Simulation summary

Calculations on Hf3NbV8 [#8] with DFT-LDA yield a density of states N(E) averaged over approximately E_F ± 0.4 eV of 1.726 states/eV per atom.

Calculations on Br_S in Sc4As2SeS [#10] (on 1 of 4 sublattice sites) with DFT-LDA (remark: doubtful: it includes the strain energy of another functional's geometry) yield an energy of substitution of 1.49 eV.

With PET-OMat-S (machine-learned potential), we obtain for the (100) surface of ScAlGe [Cmcm] (3.9 Å film) an E_surf of 1.16 J m⁻².

With DFT (PBEsol), we obtain for Bi_Te in Pb4S2SeTe [#2] (on 1 of 4 sublattice sites) an energy of substitution of 1.61 eV.

Calculations on As substituting for S (site 2 of 3) in Hf3Sn2S3Se7 [P3m1] (1 in 9) with BEEF-vdW (remark: doubtful: it includes the strain energy of another functional's geometry) yield an energy of substitution of 2.66 eV.

Calculations on ST12 Ge with hybrid DFT (HSE06) yield a theoretical E_g (direct) of 0.979 eV.

Calculations on Sc3GeN (1 0 0) [#127] (9.1 Å slab) with DFT (r2SCAN) yield an average nearest-neighbor distance of 2.282 Å, a slab thickness d between the centres of the outermost atoms of 8.464 Å and a shortest interatomic distance of 2.040 Å.

Calculations on As_Al in Hf3AlN [#63] (on 1 of 6 sublattice sites) with hybrid DFT (HSE06) yield a density of states N(E) averaged over approximately E_F ± 0.4 eV of 0.365 states/eV per atom.

Calculations on Nb substituting for W (site 2 of 2) in WIrRh2 [Amm2] (1 in 8) with r2SCAN+SOC yield an energy of substitution of -1.30 eV.

Calculations on SiGe5O12 [#8] with rigid-ion Morse (force field) yield an incompressibility of 40 GPa.

Calculations on Nb7Ru [#139] with PET-OMat-S (machine-learned potential) yield an elastic stiffness constant C44 of 26.95 GPa, a ν (Hill average) of 0.404, a polycrystalline longitudinal sound velocity of 5.220 km s⁻¹, a v_t (polycrystal) of 2.098 km s⁻¹ and a Debye temperature from elastic constants of 271.7 K.

Calculations on neutral Vac_Hf in HfTa3C4 [#65] (periodic cell with 32 atoms) with DFT (r2SCAN) yield a density of states N(E) averaged over approximately E_F ± 0.4 eV of 0.235 states/eV per atom.

With MS-B86bl, we obtain for neutral Pb_Te in Pb2STe [#166] (32-atom cell, chemical potentials of the pure elements) (remark: doubtful: it includes the strain energy of another functional's geometry) an energy of formation of 2.35 eV.

With rev-vdW-DF2, we obtain for Cu_Ag (4-fold site) in Ba2PdAg3Sb4 [#115] (on 1 of 12 sublattice sites) a density of states N(E) averaged over approximately E_F ± 0.4 eV of 0.412 states/eV per atom.

With hybrid DFT (HSE06), we obtain for B_Te in β-TeO3 (on 1 of 8 sublattice sites) a theoretical max. energy gap near E_F of 1.543 eV, a theoretical HOMO-LUMO gap of 1.543 eV, a total spin moment m_s of the cell of 1 Bohr magnetons and a largest single-site spin moment (m_max) of 0.460 Bohr magnetons. In the lab, undoped TeO3 (VF3-type rhombohedral (phase I, beta-TeO3), R-3c) shows a band gap of 3.25 eV (powder).

With DFT (r2SCAN), we obtain for AgSnBi [R-3m] a volume per atom of 29.4 Å³/atom.